cubic trivanadium silicide by LAK => single-crystal elastic constant C33 327 GPa, single-crystal elastic constant C44 82.1 GPa, single-crystal elastic constant C66 82.1 GPa [measured: C44 80.9 GPa (300 K)]
tungsten tetraboride [P6₃/mmc] by r2SCAN meta-GGA => cohesive energy (E_c) 6.77 eV atom⁻¹
YAu3 [Pmmn] by DFT (PBE) => heat of formation -0.73 eV atom⁻¹
α-MoSi2 [I4/mmm] by LAK => G_iso 192 GPa, isotropic modulus of elasticity E 445 GPa, Poisson's ratio of a randomly oriented polycrystal 0.155, single-crystal elastic constant C11 415 GPa, single-crystal elastic constant C12 111 GPa, single-crystal elastic constant C13 88.7 GPa [measured: shear modulus 191 GPa, Young's modulus 407 GPa, Poisson's ratio 0.15 (single crystal, ultrasonic pulse echo at room temperature), C11 417 GPa, C12 104.2 GPa, C13 83.8 GPa]
LaRh [Cmcm] by HSE06 hybrid DFT => heat of formation -0.85 eV atom⁻¹ [measured: formation enthalpy -113 kJ/mol (298 K, high temperature calorimetry)]
NaCl-type tin(II) telluride by vdW-DF2 (remark: negative for an imaginary frequency, so the structure is unstable in this method) => TO(Γ) frequency -65.9 cm-1 [measured: zone-centre TO phonon 3.2 meV, or 25.8 cm⁻¹ (rock salt, 4 K)]
gallium(III) nitride by vdW-DF-cx => heat of formation -0.59 eV atom⁻¹ [measured: formation enthalpy -37.7 kcal/mol, or -0.817 eV/atom (N2 equilibrium pressure)]
inverse spinel iron orthotitanate [Imma] by r2SCAN0 => calculated minimum direct energy gap 2.38 eV [measured: Fe2TiO4 (Fd-3m): band gap 2.12 eV]
Cd₄As₂I₃ [Pa3̄] by vdW-DF2 => cell length a 13.704 angstrom [measured: a = 12.993 Å (diffraction)]
Bi₂Ge₃O₉ [P6₃/m] by HSE06 hybrid DFT => heat of formation -1.54 eV atom⁻¹
lanthanum oxytelluride [I4/mmm], with r2SCAN cell and atomic positions by G0W0 from r2SCAN => calculated minimum direct energy gap 3.92 eV
NaCl-type lithium iodide by vdW-DF3-opt2 => B_0 23 GPa [measured: bulk modulus 17.1 GPa (NaCl structure, 298 K, adiabatic)]
double perovskite barium magnesium tungstate [Fm3̄m] by HSE06+D3 => highest Γ phonon frequency (with NAC) 855 cm-1
zircon-type ZrSiO₄ by HSE06 hybrid DFT => single-crystal elastic constant C33 491 GPa, single-crystal elastic constant C44 111 GPa, single-crystal elastic constant C66 49.7 GPa [measured: C33 489.6 GPa (zircon), C44 113.3 GPa (zircon), C66 48.5 GPa (zircon)]
EuBiW₂O₉ [Pnma] by DFT-LDA => volume per atom 13.5 A^3/atom [measured: volume 13.99 Å³/atom (293 K, diffraction)]
Zn2Mo3O8 [P63mc] by r2SCAN0 => volume per atom 10.8 A^3/atom [measured: volume 10.94 Å³/atom (diffraction)]